## Y3GeTe2 (space group P-3m1)
PBEsol results
volume: 27.1 Å³/atom

## tetragonal MgScGe2 (space group No. 123)
r2SCAN+D3(BJ)-ATM results
volume: 18.1 Å³/atom

## orthorhombic NbCrCo (space group No. 74), at 3 GPa
PET-OMat-S (machine-learned potential) results
volume: 13.1 Å³/atom

## orthorhombic SnGe4 (space group No. 74), +2.4% biaxial strain in the (100) plane
HSE06 results
volume: 26.2 Å³/atom

## rhombohedral La2AlInO6 (space group No. 148)
PBEsol results
volume: 12.3 Å³/atom

## Ca2BiIO6 (space group R3)
PBEsol results
volume: 15.3 Å³/atom

## cubic NaYOsH6 (space group No. 216)
PBEsol results
volume: 9.4 Å³/atom

## tetragonal BeC2 (beryllium acetylide) (space group No. 136)
LDA results
volume: 9.0 Å³/atom

## monoclinic AgSbTe (space group No. 12)
r2SCAN results
volume: 29.0 Å³/atom

## monoclinic Gd2Si2O7 (gadolinium pyrosilicate) (space group No. 12), at 5 GPa
PBEsol results
volume: 12.9 Å³/atom
experiment: Gd2Si2O7 (P-1) at ambient pressure: volume 12.29 Å³/atom (diffraction)

## tetragonal Pd2NiRu5 (space group No. 139)
PBEsol results
volume: 13.3 Å³/atom

## LiSnAs (space group R-3m), -3% biaxial strain in the (10-10) plane
LDA results
volume: 20.3 Å³/atom

## hexagonal Zr4InB2Se (space group No. 187)
PBEsol results
volume: 18.1 Å³/atom

## CdZnTe2 (space group R3m)
HISS results
volume: 31.6 Å³/atom

## trigonal AlPSiSe (space group No. 156)
r2SCAN+D3(BJ) results
volume: 22.5 Å³/atom

## monoclinic NiAuBi3 (space group No. 11)
HSE06 results
volume: 24.7 Å³/atom